According to BLYP, hexagonal TiN (titanium mononitride) in P6₃/mmc (under uniaxial strain of +2% in the [112̄0] direction, other dimensions fixed) has a mean density of states in a window of roughly ±0.2 eV centred on EF of 0.536 states/eV per atom. According to HSE06@PBE, alpha-gallium orthoarsenate ((0001) biaxial strain, ε = +1%) has a computed smallest direct gap of 4.969 eV. According to DFT-PBE, cubic PbRuO₃ in Pm3̄m has a net magnetization of 0.36 μB/atom. According to DFT-PBEsol, rutile niobium dioxide has an atomic volume of 11.7 Å³/atom. Measurements on NbO2 (I41/a) find a volume of 11.69 Å³/atom (diffraction). At the DFT-r2SCAN level, monoclinic AgHgPS₃ in Cc shows a ⟨d⟩ from the P site to its 3 NNs of 2.125 Å. At the optB88-vdW level, VMoC in P3m1 (-0.5% biaxial strain in the (11-20) plane) shows a mean density of states in a window of roughly ±0.2 eV centred on EF of 0.496 states/eV per atom and a mean Fermi speed of 4.513 10⁵ m/s. At the PBE+U level, orthorhombic Eu₂YCo in Pnma shows a heat of formation of 0.08 eV per atom. At the DFT-PBEsol level, monoclinic La₂GeSiO₇ in Cm shows a speed of sound (shear waves, polycrystal) of 2.386 km s⁻¹ and an elastic Debye temperature θD of 324.5 K. At the DFT-PBEsol level, monoclinic WO₂ (tungsten dioxide) in P2₁/c shows an atomic volume of 9.9 Å³/atom. When WO2 (P21/c) is measured, the volume is 11.09 Å³/atom (diffraction). At the WC level, beta-magnesium hydride in Pa3̄ (remark: doubtful: it includes the strain energy of another functional's geometry) shows a relative total energy (Pbcn phase taken as zero) of 20.00 meV atom⁻¹. According to PBE+D3(BJ), cubic ZnCdGa₄O₈ in F4̄3m has a computed electronic band gap of 2.10 eV. At the DFT-PBE level, Ca3CdF8 in Cmmm shows a crystallographic density Dx of 3.828 g/cc, an average nearest-neighbor distance of 2.382 Å, a unit-cell parameter a of 7.792 Å, a unit-cell parameter b of 11.01 Å, a c-axis length of 3.889 Å and a ⟨d⟩ from the Cd site to its 8 NNs of 2.381 Å. At the DFT-PBE level, TiWCo6 in P4/mmm (+2.25% biaxial strain in the (001) plane, other dimensions held) (remark: doubtful) shows an E_strain of 18.36 meV atom⁻¹. According to DFT-PBEsol, Bi2AlRuO6 in R3 has a net magnetization of 0.09 μB/atom. According to PET-OMAD-S (machine-learned potential), trigonal ZnGeN₂ (zinc germanium nitride) in P3m1 (under uniaxial strain of +2.4% in the [112̄0] direction, other dimensions fixed) has an E_strain of 5.469 meV atom⁻¹ and a stress along the uniaxial loading direction (positive for tension) of 6.133 GPa. According to DFT-PBE, LiPbN in P42/mmc has an atomic volume of 17.3 Å³/atom.